{"compound": "TiTaSi₂As₂", "space_group": "P4mm, no. 99", "method": "r2SCAN meta-GGA", "volume [Å³/atom]": 16}
{"compound": "AgMnHF₆", "space_group": "P1, no. 1", "method": "r²SCAN+U", "volume [Å³/atom]": 12}
{"compound": "La3Co2Ge3", "space_group": "Cmcm", "method": "r2SCAN meta-GGA", "volume [Å³/atom]": 23}
{"compound": "NH₄CdBr₃", "space_group": "Pnma, no. 62", "method": "r²SCAN+rVV10", "volume [Å³/atom]": 17}
{"compound": "CaZn2Al2", "space_group": "I4/mmm", "method": "r2SCAN meta-GGA", "volume [Å³/atom]": 19}
{"compound": "Sc₄Ru₂GaSn", "space_group": "R3̄m, no. 166", "method": "r2SCAN meta-GGA", "volume [Å³/atom]": 18}
{"compound": "Sr3Pt2Ge4", "space_group": "C2/m", "method": "r2SCAN meta-GGA", "volume [Å³/atom]": 25}
{"compound": "MgCrVS₄", "space_group": "Imma, no. 74", "method": "r2SCAN meta-GGA", "volume [Å³/atom]": 19}
{"compound": "Zr₂Zn₂Ga", "space_group": "Cmmm, no. 65", "method": "r2SCAN meta-GGA", "volume [Å³/atom]": 18}
{"compound": "NbMn₃Rh₄", "space_group": "P4/mmm, no. 123", "method": "r2SCAN meta-GGA", "volume [Å³/atom]": 15}
{"compound": "YZn3Mn4O12", "space_group": "Im-3", "method": "r²SCAN+U", "volume [Å³/atom]": 10}
{"compound": "Ni₃Zn", "space_group": "Cmmm, no. 65", "method": "r2SCAN meta-GGA", "volume [Å³/atom]": 11}
{"compound": "Tl₃Cu₂Br₂Cl₅", "space_group": "I4/mmm, no. 139", "method": "r²SCAN+U+rVV10", "volume [Å³/atom]": 25}
{"compound": "Ba₃TaAs₃O", "space_group": "Pnma, no. 62", "method": "r²SCAN+rVV10", "volume [Å³/atom]": 32}
{"compound": "V₃MoFe₂", "space_group": "P4/mmm, no. 123", "method": "r2SCAN meta-GGA", "volume [Å³/atom]": 13}
{"compound": "Sc₂RuBi", "space_group": "P4/mmm, no. 123", "method": "r2SCAN meta-GGA", "volume [Å³/atom]": 21}
{"compound": "Cr₂PaNpO₈", "space_group": "C2, no. 5", "method": "r²SCAN+U", "volume [Å³/atom]": 12}
{"compound": "BaMg₂In₄Al", "space_group": "R3̄m, no. 166", "method": "r2SCAN meta-GGA", "volume [Å³/atom]": 27}
{"compound": "NaTl2RhF6", "space_group": "Fm-3m", "method": "r2SCAN meta-GGA", "volume [Å³/atom]": 15, "lab value": "volume 15.49 Å³/atom (diffraction)"}
{"compound": "HgZnS₂", "space_group": "R3m, no. 160", "method": "r2SCAN meta-GGA", "volume [Å³/atom]": 23}
{"compound": "CaMg₅Sn₆", "space_group": "C2/m, no. 12", "method": "r2SCAN meta-GGA", "volume [Å³/atom]": 25}
{"compound": "FeAuBr₃Cl", "space_group": "P1, no. 1", "method": "r²SCAN+U+rVV10", "volume [Å³/atom]": 30}
{"compound": "Mg₂Ru₅SnSi₂", "space_group": "P4/mbm, no. 127", "method": "r2SCAN meta-GGA", "volume [Å³/atom]": 15}
{"compound": "Ca₄LaS₅", "space_group": "I4/mmm, no. 139", "method": "r2SCAN meta-GGA", "volume [Å³/atom]": 24}